Computed values

La2SeSF2 (space group No. 44)
functional: r2SCAN+D3(BJ)
remark: doubtful: it includes the strain energy of another functional's geometry
energy of mixing ΔE_mix (reference states: LaSF and LaSeF, both in space group P-6m2): 6.644 meV atom⁻¹

PdIn (space group No. 194)
functional: DFT (LDA)
formation energy per atom: -0.5 eV atom⁻¹
measured: PdIn (Pm-3m): formation enthalpy = -122.8 kJ/mol (powder, 320 K, liquid-tin solution calorimetry)

diindium pentatelluride(I)
functional: HSE06+D3(BJ)
theoretical lowest direct bandgap: 1.523 eV
hole effective mass (harmonic mean over directions): 0.335 m_e

YAgF4 (space group No. 123), fixed LaAgF4 cell
functional: PBE0-1/3
E_onset (α = 10 μm⁻¹): 9.142 eV
reflectance at 589 nm: 3.534 %
index of refraction n for 589 nm light: 1.463
absorption index k at 589 nm: 0.000
index of refraction n for 193 nm light: 1.556
absorption index k at 193 nm: 0.000

CuAu3In8 (space group No. 221)
functional: DFT-r2SCAN
remark: doubtful
energy of mixing ΔE_mix (reference states: AuIn2 and CuIn2, both in space group Fm-3m): -4.469 meV atom⁻¹

Ba2Mg2SeS3 (space group No. 25)
functional: DFT-HSE06
theoretical band gap: 3.1 eV

Bi2Te2Se (space group Immm)
functional: vdW-DF-cx
mean atomic volume: 33 Å^3/atom

PbSi3 (space group No. 42)
functional: PET-OMAD-S (machine-learned potential)
mean atomic volume: 26 Å^3/atom